DFT results

We ran MACE-MPA-0 (machine-learned potential) on a neutral sulfur monovacancy (next to 2 Mo and 1 W) in a sheet of MoS6WZr (27-atom cell, from the pure elements) and found that its formation enthalpy is 2.51 eV.
We ran hybrid DFT (HSE06) on tetragonal AsDyORu [P4/nmm] and found that its mean density of states in a window of roughly ±0.2 eV centred on EF is 0.176 states/eV per atom, its spin polarization near EF is 1.00 % and its maximum atom-resolved spin moment is 4.931 Bohr magnetons. Measurements on AsDyORu (Pmmn) find an ordered moment of 7.6 μB (polycrystal, for Dy, 1.5 K, neutron powder diffraction).
We ran rigid-ion Morse (force field) on K2NiF4-type calcium orthogermanate and found that its volume is 11.7 Å^3/atom. In the lab, Ca2GeO4 (Pnma) shows a volume of 14.46 Å³/atom (295 K, diffraction).
We ran DFT-PBEsol on Cs2NbCl4Br2 [I4/mmm] and found that its second-order elastic constant C33 is 17.17 GPa, its second-order elastic constant C44 is 7.70 GPa, its Γ-point frequency of the computational cell's topmost phonon branch is 312.1 1/cm, its Hill-averaged Poisson ratio is 0.271, its aggregate compressional wave velocity VP is 2.291 km/s and its polycrystalline transverse sound velocity is 1.284 km/s.
We ran HISS on rhombohedral Al4Ir2LaPd(10-10) surface [R-3m] (3.7 Å film) (remark: doubtful) and found that its mean density of states in a window of roughly ±0.2 eV centred on EF is 0.426 states/eV per atom.
When orthorhombic Ge2Hf3Ni [Pnma] is calculated with DFT (r2SCAN), the a is 10.63 Å, the lattice constant b is 3.860 Å, the c lattice constant is 10.31 Å, the ρ is 11.60 g/cm³, the average nearest-neighbor distance is 2.512 Å and the minimum interatomic distance is 2.354 Å.
When a nanosheet of monoclinic Cl6MgV2 [C2/m] (2 layers) is calculated with DFT (r2SCAN) (remark: not the ground state), the calculated energy gap is 2.42 eV.
When rhombohedral AgCo2Cu4 [R3m] is calculated with DFT (r2SCAN), the E_f is 0.17 eV atom⁻¹.
We ran DFT (r2SCAN) on a nanosheet of Ge2H3Si10 (with Br for the outermost H) and found that its CBM depth below vacuum is 4.66 eV.
When Nb substituting for In in InN [F-43m] (1 in 16) is calculated with DFT (r2SCAN), the energy of substitution is -1.47 eV.
We ran DFT (r2SCAN) on a neutral C interstitial in Ti4Ir3 [P63/m] (28-atom cell) and found that its greatest distance moved by any host atom is 0.052 Å.
When hexagonal FeNb2V3(10-10) surface [P6_3/mmc] (4.3 Å film) is calculated with DFT-PBEsol, the mean density of states in a window of roughly ±0.2 eV centred on EF is 1.333 states/eV per atom.